Computed values

Crystal  Space group  System  measured  Method  Remark  Result
Be3 Cs2 Se3 Te1  Cc, no. 9  -  -  HSEsol  -  magnetization M 0.0 Bohr magnetons per atom
O5 Si1 Ti2  I41/amd, no. 141  gap: HSE06, wavelength: 589, thickness: 500  -  r²SCAN+U with independent particles and HSE06's gap, at 589 nm  -  n at 589 nm (for ħω < direct Eg) 2.05; birefringence Δn at 589 nm for a photon energy below the direct gap 0.150
Ag1 Cl4 I1  C2/c, no. 15  -  -  PBE  -  calculated density 3.03 g cm⁻³; energy relative to competing phases -13 meV per atom; cohesive energy 1.93 eV/atom
Cr1 Si1 Zr1  Pnma, no. 62  -  -  r2SCAN  -  calculated density 5.77 g cm⁻³; energy relative to competing phases 25 meV per atom; cohesive energy 5.25 eV/atom; DOS at EF 0.58 per eV per atom
sodium triniobate  C2/c, no. 15  -  -  PBEsol  -  formation enthalpy -2.7 eV/atom
scandium triiodide  R-3, no. 148  -  density 4.7 g/cm³, cohesive energy 3.23 eV per atom (heats of formation)  r²SCAN+rVV10  -  calculated density 4.66 g cm⁻³; cohesive energy 3.58 eV/atom
Cs3 F1 Pt1  Cmcm, no. 63  -  -  r2SCAN  -  calculated density 5.79 g cm⁻³; energy relative to competing phases 52 meV per atom; cohesive energy 2.90 eV/atom
Cr2 Lu5 O12 Y1  P1, no. 1  -  -  r²SCAN+U  the magnetic order is undecided  magnetization M 0.3 Bohr magnetons per atom
Al1 Co1 Cs1 F6  C2/m, no. 12  element: Co  -  PBEsol+U+V (U and V by linear response)  -  maximum atomic moment m_max within PBEsol+U+V 2.61 μB
MgZn2P2  I-42d  -  -  r²SCAN+rVV10  -  volume per atom 19 Å³/atom
Cl1 Cs4 I3  P4/mmm, no. 123  -  -  r²SCAN+rVV10  -  calculated density 4.48 g cm⁻³; cohesive energy 3.01 eV/atom
Cs2NaLuCl6  P-3m1  -  -  r²SCAN+rVV10  -  magnetization M 0.0 Bohr magnetons per atom
Cu1 F4 Mn1  I4/mcm, no. 140  -  -  r²SCAN+U  -  calculated energy band gap 1.7 eV
chromium(III) arsenate  Pnma, no. 62  -  -  r²SCAN+U  -  calculated density 4.70 g cm⁻³
Mn1 Sn1  P4/mmm, no. 123  -  -  r2SCAN  -  calculated energy band gap 0.0 eV
Ba1 F2 O5 Ru2  C2, no. 5  -  -  r²SCAN+rVV10  -  current spin polarization P (maximized over direction) 0.0 %; largest altermagnetic splitting between spin-up and spin-down bands 0.00 eV; avg. altermagnetic splitting ΔE_avg 0.000 eV; stabilization energy of the best altermagnetic state over the best non-altermagnetic state -2.9 meV per magnetic atom
C2 Na2 Ni1  P-3m1, no. 164  -  -  r²SCAN+rVV10  -  magnetization M 0.0 Bohr magnetons per atom
Mg1 Tb2  I4/mmm, no. 139  -  -  PBE  4f moments left out  magnetization M 0.1 Bohr magnetons per atom
Al2 Sr3 Zn2  Immm, no. 71  -  -  r2SCAN  -  volume per atom 30 Å³/atom
Fe1 Ge2 Te3  Cm, no. 8  -  -  r2SCAN  -  calculated density 6.19 g cm⁻³; energy relative to competing phases 149 meV per atom; cohesive energy 3.15 eV/atom
wolframite-type nickel(II) molybdate  -  -  -  r2SCAN  -  volume per atom 10 Å³/atom
ThRhAs  F-43m  -  -  HSE06  -  calculated smallest direct gap 1.35 eV
rubidium metazirconate  Cmc21, no. 36  -  -  r2SCAN  -  volume per atom 20 Å³/atom
Mo1 Na1 O4 Rb1  P21, no. 4  -  -  r2SCAN  -  volume per atom 19 Å³/atom
lutetium orthotantalate  P2/c, no. 13  -  -  HSE06  -  magnetization M 0.0 Bohr magnetons per atom
Cu1 Gd3 S7 Si1  P63, no. 173  -  -  r2SCAN  -  calculated energy band gap 1.9 eV
aluminium metaborate  P-1, no. 2  -  -  r²SCAN+rVV10  -  formation enthalpy -2.7 eV/atom
tetragonal antiperovskite Cr3AsN  -  -  -  r2SCAN  -  magnetization M 0.2 Bohr magnetons per atom
Pr1 Rb1 Te4  P4/nbm, no. 125  -  volume 36.39 Å³/atom (diffraction)  r2SCAN  -  volume per atom 38 Å³/atom
Cs3Cu2(ClO4)Cl6  Cm  -  -  r2SCAN  the magnetic order is undecided  magnetization M 0.1 Bohr magnetons per atom
Mn6 P2 Se3  R3m, no. 160  -  -  r²SCAN+rVV10  -  EFM − E_min (minimum over collinear and non-collinear orders) 231 meV per magnetic atom
Cd1 F6 Pb2  P21/c, no. 14  -  -  PBE  -  calculated density 6.93 g cm⁻³; energy relative to competing phases 12 meV per atom; cohesive energy 3.80 eV/atom